DFT results

Co2FeSi (Fm-3m), Zn substituting for Si, 1 in 8 | DFT (r2SCAN) | mean density of states in a window of roughly ±0.4 eV centred on E$_F$: 0.199 states/eV per atom | spin polarisation in the vicinity of the Fermi level: 51.72 % | cell spin magnetic moment: 46 μB | maximum site-projected spin moment: 3.089 μB
Ga$_3$Al$_3$P$_5$As (P2, no. 3), Ge at the Al position (next to 1 As and 3 P), 1 in every 6 substituted | MS0 (remark: doubtful: it includes the strain energy of another functional's geometry) | substitutional energy: 2.45 eV
ordered Ba$_{0.5}$Sr$_{1.5}$Zn (C2/m, no. 12), (110) face, 12.8 Å slab | r2SCAN+D3(BJ)-ATM | mean density of states in a window of roughly ±0.2 eV centred on E$_F$: 1.163 states/eV per atom
HfSb$_2$ (P4/nmm, no. 129) | DFT (r2SCAN) | V/N: 24.2 Å^3/atom; vs experiment: HfSb2 (Pnnm): volume 24.00 Å³/atom (diffraction)
Sr$_2$TiPtO$_6$ (I4/m, no. 87), Bi at the Pt position, 1 in every 4 substituted | hybrid DFT (HSE06) (remark: doubtful) | cell spin magnetic moment: 0.500 μB | maximum site-projected spin moment: 0.094 μB
GaP (P4$_2$/mnm, no. 136), (001) face, 5.8 Å slab | hybrid DFT (HSE06) | surface formation energy: 0.82 J/m²; vs experiment: GaP (zinc-blende, F-43m): surface energy 1.9 J/m² ((110) face)
Ti$_4$CP$_2$N (P-3m1, no. 164), S at the P position, 1 in every 8 substituted | hybrid DFT (HSE06) | substitutional energy: -0.99 eV
Li$_2$O (P4$_2$/mnm, no. 136), (001) face, 13.8 Å slab | GW (G0W0 from PBEsol) | calculated band gap E$_g$: 5.35 eV; vs experiment: bulk Li2O (Fm-3m): band gap 8.0 eV
Sc2AgGa (P4/mmm), (110) surface, 9.3 Å film | DFT (LDA) | work function Φ: 3.99 eV
CuZn3Ga (Cmcm), (010) surface, 5.7 Å film | DFT (LDA) | work function Φ: 3.91 eV
TiMo$_3$ (Cmmm, no. 65), (010) face, 9.0 Å slab | r2SCAN+SOC | surface formation energy: 2.74 J/m²
Sc$_{10}$Ga$_3$As$_3$ (P-62m, no. 189) | DFT (r2SCAN) | cell parameter a: 7.933 Å | length of lattice vector c: 5.907 Å
CaLaSe$_2$ (I4$_1$/amd, no. 141) | PET-OMAD-S (machine-learned potential) | Voigt–Reuss–Hill shear modulus: 26.32 GPa | modulus of elasticity (Hill average): 68.39 GPa | C$_{11}$: 139.7 GPa | C$_{12}$: 17.58 GPa | C$_{13}$: 14.09 GPa | C$_{33}$: 140.3 GPa
CoPd (P-3m1, no. 164), (10-10) face, 6.8 Å slab | DFT-PBEsol | work function Φ: 4.92 eV
MoPd2 (I4/mmm), neutral Mo vacancy, 27-atom cell | DFT (r2SCAN) | mean density of states in a window of roughly ±0.4 eV centred on E$_F$: 0.770 states/eV per atom
ordered InP$_{0.5}$As$_{0.5}$ (Pmn2$_1$, no. 31), (100) face, 10.6 Å slab | HISS (remark: doubtful: it includes the strain energy of another functional's geometry) | surface formation energy: 0.68 J/m²
In$_2$Ga$_2$PSb$_3$ (P3m1, no. 156), (11-20) face, 4.3 Å slab | DFT-PBEsol | calculated band gap E$_g$: 1.42 eV
Sc$_5$P$_4$O (I4, no. 79) | DFT (r2SCAN) | cell parameter a: 8.154 Å | length of lattice vector c: 5.283 Å
La2Fe2Al2C (C2/m) | DFT (r2SCAN) | cell parameter a: 11.33 Å | unit-cell edge length b: 4.173 Å | length of lattice vector c: 7.456 Å
In$_2$Bi$_2$S$_2$SeTe$_3$ (Imm2, no. 44) | MACE-MPA-0 (machine-learned potential) | ΔE$_f$: -0.16 eV per atom
In$_2$Ga$_2$S$_3$Te (P3m1, no. 156), neutral In monovacancy (site 1 of 2), 32-atom supercell, referenced to the pure elements | r2SCAN+D4 | formation enthalpy: 3.69 eV
ordered In$_{0.5}$Al$_{0.5}$P (Cm, no. 8) | GW (G0W0 from HSE06) | calculated band gap E$_g$: 2.13 eV; vs experiment: In0.5Al0.5P (zincblende random alloy, F-43m): smallest direct gap 2.6 eV (film, low-temperature optical absorption)
PbCdSnS$_3$ (P3m1, no. 156), (11-20) face, 6.0 Å slab | PBEsol+D3 | electron affinity: 4.25 eV
Gd$_2$TaNbO$_8$ (P2, no. 3) | DFT-PBEsol | V/N: 12.4 Å^3/atom